Simulation summary

When Ba1 Fe2 Hf1 Si2 in P4mm ((100) in-plane biaxial strain of -0.8%) is calculated with PBE, the cell volume per atom is 20.3 A^3/atom.

We ran GFN1-xTB (tight binding) on β-Sn in I4₁/amd and found that its cell volume per atom is 22.2 A^3/atom. In experiments on it, the volume is 27.06 Å³/atom (298 K, diffraction).